Q: What does HSE give for a (001) surface slab of In2Se (roughly 9 Å in thickness, outermost In sites occupied by Tl)?
A: The calculated bandgap is 0.00 eV.

Q: What does HSE give for YRhSb (space group F-43m, no. 216) (remark: doubtful: it includes the strain energy of another functional's geometry)?
A: The E_form is -1.17 eV/atom.

Measurements on HfSi2 (Cmcm) find a work function of 4.51 eV (298 K).
Q: What does HSE give for the (11-20) facet of HfSi2 (space group P6222, no. 180) (10.6 Å thick film)?
A: The work function Φ is 3.37 eV.

Experimentally, ZnMoO4 (P2/c) has an optical gap of 3.17 eV (at an unstated temperature, by optical absorption, on a powder of microcrystals).
Q: What does HSE give for As substituting for Zn in ZnMoO4 (space group P2/c) (1 in 4)?
A: The calculated widest DOS gap near the Fermi level E_F is 1.638 eV, the calculated energy separation between the highest filled and lowest empty states is 1.638 eV and the total spin moment m_s of the cell is 1 Bohr magnetons.

Task: estimate the MGGAC result for InAlSe3 (space group Cc, no. 9).
Answer: electron band mass 0.28 m0

Task: estimate the vdW-DF-C09 result for a substitutional Sb impurity at the Ca site (Sb_Ca) in CaTi2O4 (space group Cmcm, no. 63) (1-in-6 replacement) (remark: doubtful: it includes the strain energy of another functional's geometry).
Answer: substitution energy 7.45 eV

Task: estimate the GGA-PBEsol result for Sc4Pd2AgIn (space group R-3m, no. 166).
Answer: density of states within about 0.4 eV of the Fermi energy 0.825 states/eV per atom

Q: What does r2SCAN+SOC give for the (10-10) facet of TiPd7Cu4 (space group P-3m1, no. 164) (3.7 Å thick film)?
A: The density of states within about 0.2 eV of the Fermi energy is 0.749 states/eV per atom.

When NiSi (Pnma) is measured, the volume is 12.15 Å³/atom (diffraction).
Q: What does MACE-MPA-0 (machine-learned potential) give for NiSi (space group Pmmn, no. 59) (remark: doubtful: it relaxed to a cell whose proportions differ from the given one's by over 8%)?
A: The atomic volume is 11.5 Å³ per atom.

Task: estimate the r²SCAN result for Sb substituting for Te (next to 2 Cd and 2 Hg) in Cd3HgSe2Te2 (space group Cm) (1 in 8).
Answer: unit-cell edge length a 16.69 Å, lattice constant b 4.431 Å, c 7.804 Å, ⟨d⟩ from the doped site to its 4 NNs 2.749 Å and lattice volume change on a per-atom basis -0.339 %

Q: What does r²SCAN give for a neutral Cd antisite on the Sr site (Cd_Sr) in Cs2SrCdCl6 (space group Fm-3m, no. 225) (40-atom simulation cell, with respect to the elemental phases)?
A: The energy of formation is 4.34 eV.

Q: What does HISS give for a neutral Sr monovacancy (V_Sr) (site 1 of 2) in Sr3LaTaAl3O12 (space group Amm2, no. 38) (cell size N_atoms = 40)?
A: The density of states within about 0.4 eV of the Fermi energy is 0.346 states/eV per atom.

Task: estimate the HSE result for the (110) facet of elpasolite Cs2NaFeCl6 (10.9 Å thick film).
Answer: maximum spin magnetic moment on a single atom 4.194 Bohr magnetons

Task: estimate the GGA-PBEsol result for a neutral Au antisite on the Al site (Au_Al) in MgScAu4Al2 (space group R-3m, no. 166) (cell size N_atoms = 32).
Answer: density of states within about 0.4 eV of the Fermi energy 0.386 states/eV per atom

Q: What does GGA-PBEsol give for Mn3Cu4Ge2 (space group P-62m, no. 189)?
A: The elastic modulus C13 is 98.17 GPa, the elastic modulus C33 is 190.8 GPa, the elastic modulus C44 is 71.16 GPa, the maximum spin magnetic moment on a single atom is 2.967 Bohr magnetons, the ν_VRH is 0.298 and the speed of sound (longitudinal, polycrystalline) is 5.165 km s⁻¹.

Task: estimate the vdW-DF2 result for the (010) surface of Rb2ZnGe (space group Cmcm) (15.7 Å film) (remark: doubtful: it includes the strain energy of another functional's geometry).
Answer: surface formation energy 0.53 J m⁻²

Q: What does r2SCAN+SOC give for LiNbIrAl (space group F-43m, no. 216)?
A: The atomic volume is 14.5 Å³ per atom.

Task: estimate the GGA-PBEsol result for a substitutional S impurity at the O site (S_O) (next to 2 Zr) in pyrochlore Gd2Zr2O7 (1-in-28 replacement).
Answer: total spin moment m_s of the cell 56 Bohr magnetons and maximum spin magnetic moment on a single atom 6.865 Bohr magnetons

Task: estimate the rev-vdW-DF2 result for V substituting for Ti in L12 TiPd3 (space group Pm-3m) (1 in 8) (remark: doubtful).
Answer: density of states within about 0.4 eV of the Fermi energy 0.579 states/eV per atom and total spin moment m_s of the cell 1.904 Bohr magnetons

Task: estimate the vdW-DF-cx result for the (001) facet of TaPt2 (space group Immm, no. 71) (12.7 Å thick film) (remark: doubtful: it includes the strain energy of another functional's geometry).
Answer: surface formation energy 2.94 J m⁻²

Q: What does r2SCAN+D3(BJ) give for Sn substituting for Zr (site 1 of 2) in Hf3Zr2Se6Te4 (space group P3m1) (1 in 6)?
A: The substitution energy is 3.59 eV.

Task: estimate the SCAN result for a neutral Mn vacancy (site 1 of 2) in NbMn2 (space group P63/mmc) (36-atom cell, Nb-rich) (remark: doubtful: it includes the strain energy of another functional's geometry).
Answer: energy of formation 2.36 eV

Task: estimate the r2SCAN+SOC result for a substitutional Sn impurity at the Bi site (Sn_Bi) in Pd3AuBi2Sb6 (space group R-3, no. 148) (1-in-8 replacement).
Answer: density of states within about 0.4 eV of the Fermi energy 0.382 states/eV per atom

Task: estimate the r²SCAN result for the (110) facet of Ti4TaAl5 (space group P2/m, no. 10) (5.2 Å thick film).
Answer: mean nearest-neighbour (NN) spacing 2.707 Å, height difference between the highest and lowest nuclei in the film 4.472 Å and minimum nearest-neighbour distance 2.658 Å